CrIr4Rh2Pd (P-4m2, no. 115) was studied in PBEsol, where its net magnetic moment equals 0.04 μB per atom.

TiCoPtAl (Pmma, no. 51) ([010] axis strained uniaxially by +1.5%) was studied in HSE06, where its calculated band gap equals 0.00 eV.

MnWC2 (P63/mmc, no. 194) was studied in PBEsol, where its calculated band gap equals 0.00 eV.

CrS (P63/mmc, no. 194) was studied in HSE06 (remark: not the ground state), where its volume equals 16.7 Å³ per atom. Measurements on it find a volume of 14.81 Å³/atom (diffraction).

V3IrN (Pm-3m, no. 221) was studied in MACE-MPA-0 (machine-learned potential), where its lowest optical phonon at the zone centre (negative if imaginary) equals 100.2 cm⁻¹.

Within LDA, ordered CdS0.25Te0.75 (P-43m, no. 215) is found to have a hole mass (harmonic mean over directions) of 0.133 m_e.

Within PBEsol, LiO2I (C2/c) is found to have a mean distance from the Li site to its 6 nearest neighbours of 2.306 Å.

Sc2MnCdC (P4/mmm, no. 123) (at the lattice parameters of Sc2MnAuC) was studied in PBEsol+DMFT, where its largest lasting moment of a d shell in the paramagnet equals 1.063 μB, its largest instantaneous moment of a d shell equals 2.163 μB and its mass enhancement of the quasiparticles equals 1.722.

Within r²SCAN, MgCdCo2O4 (Cmmm, no. 65) is found to have a volume of 10.4 Å³ per atom.

Within PBEsol, BaCeCo2O6 (P4/mmm, no. 123) (at p = 6 GPa) is found to have a change in volume of -3.527 %.

Within PBEsol, UCuSb2 (P4/nmm, no. 129) is found to have a volume of 21.4 Å³ per atom.

Within RS-DDH, GeS2 (I-42d) (+3% uniaxial strain along [001]) is found to have a calculated band gap of 4.08 eV. Measurements on unstrained GeS2 (amorphous) find an optical gap of 3.07 eV.

VCrFe4 (F-43m, no. 216) was studied in PBEsol+DMFT, where its largest lasting moment of a d shell in the paramagnet equals 3.496 μB and its largest instantaneous moment of a d shell equals 3.778 μB.

Within PBEsol, BaGeAs2O8 (C2/m, no. 12) ((001) in-plane biaxial strain of +0.8%) is found to have a median energy of the optical transitions of 9.406 eV, an energy relative to the unstrained cell of 0.750 meV/atom and a mean in-plane stress, positive in tension of 1.379 GPa.

Within SevenNet-l3i5 (machine-learned potential), Li2YScTe4 (Cmmm, no. 65) is found to have an energy relative to the P2/m order of 53.70 meV/atom.

Within HISS, Cs3MnCl5 (I4/mcm, no. 140) is found to have a net magnetic moment of 0.56 μB per atom.